trigonal CNb$_{2}$ [P-3m1, No. 164], at 12 GPa by PBE+rVV10L → volume per atom 13.4 Å3/atom
matlockite-type BrFSr [P4/nmm, No. 129] by PBEsol → K$_{0}$ 46 GPa; vs experimental value: bulk modulus = 51 GPa
graphite (C) [P6$_{3}$/mmc, No. 194], -1.2% biaxial strain in the (0001) plane by GFN1-xTB (tight binding) → strain energy per atom 11.97 meV/atom, average in-plane stress (tensile positive) -19.23 GPa
cubic INa$_{3}$O [Pm-3m, No. 221] by HSE06@PBE → calculated VBM–CBM gap 3.66 eV
hexagonal SiSn [P6$_{3}$mc, No. 186], +0.75% biaxial strain in the (0001) plane by PBEsol → strain energy per atom 1.328 meV/atom, average in-plane stress (tensile positive) 0.995 GPa
cubic BaCl$_{2}$ [Fm-3m, No. 225] by HSE06@PBE → calculated minimum direct energy gap 6.958 eV
tetragonal Al$_{2}$Ru$_{3}$Ti [P4/mmm, No. 123] by MACE-MPA-0 (machine-learned potential) → volume per atom 13.9 Å3/atom
2H-SnS2 [P-3m1], -0.5% biaxial strain in the (0001) plane by PBE+D3(BJ) (remark: without LO-TO splitting) → highest optical phonon frequency at Γ 336 cm⁻¹; vs experimental value: unstrained SnS2 (P-3m1): highest zone-centre phonon = 339 cm⁻¹ (single crystal, room-temperature far-infrared reflectivity)